Ca3Pr3Th2Zn4 in P4/mmm by r²SCAN => volume per atom 29.9 Å³ per atom
tetragonal In$_{4}$Sn$_{2}$RuSi$_{2}$O$_{9}$ in I4/mmm by r2SCANh => volume per atom 13.5 Å³ per atom
rhombohedral InAl$_{4}$BiSb$_{4}$ in R3m by HSE06+D3 => volume per atom 29.6 Å³ per atom
trigonal Y$_{2}$O$_{2}$Se (yttrium oxyselenide) in P-3m1 by r2SCAN+rVV10 => volume per atom 17.1 Å³ per atom
B2 LaMg by r²SCAN => volume per atom 31.5 Å³ per atom; vs measured: volume = 31.05 Å³/atom (diffraction)
tetragonal Be$_{18}$Si$_{5}$C$_{14}$ in P-4m2 by r²SCAN => volume per atom 7.7 Å³ per atom
KSrHfWO6 in F-43m by r2SCAN+rVV10 => volume per atom 13.0 Å³ per atom
tetragonal Ru$_{2}$Be$_{3}$Ge in P4/mmm by GGA-PBEsol => volume per atom 11.0 Å³ per atom